Calculated properties

| Crystal | Space group | Case | lab value | Theory | Remark | Result |
|---|---|---|---|---|---|---|
| TaSn2PtSe8 (tantalum tin platinum selenide) | #156 | - | - | r²SCAN+rVV10 | - | volume 24.2 Å³/atom |
| CO2 | #136 | - | CO2 (Pa-3): volume 14.82 Å³/atom (150 K, diffraction) | HSE06+D3 | - | volume 15.1 Å³/atom |
| intermetallic YFeNi4 | #216 | - | - | rMS-RPBEl | - | density of states within about 0.2 eV of the Fermi level 0.910 states/eV per atom; spin polarisation near the Fermi level -71.85 %; largest spin moment on one atom 3.213 μB |
| Ti3TaMg2C2 (titanium tantalum magnesium carbide) | #156 | - | - | DFT (LDA) | doubtful: it includes the strain energy of another functional's geometry | energy of formation -0.46 eV/atom |
| RhNiP (rhodium nickel phosphide) | #129 | - | - | DFT-PBEsol | - | volume 11.7 Å³/atom |
| NiAsO2 | P1 | spins ferromagnetic | - | DFT-HSE06 | - | largest spin moment on one atom 1.711 μB |
| Sc2O3 | R-3c | - | Sc2O3 (Ia-3): volume 11.89 Å³/atom (296 K, diffraction) | CHGNet 0.3.0 (machine-learned potential) | - | volume 11.9 Å³/atom |
| Zr3GaC (zirconium gallium carbide) | #63 | - | - | DFT (LDA) | doubtful: it includes the strain energy of another functional's geometry | energy of formation -0.72 eV/atom |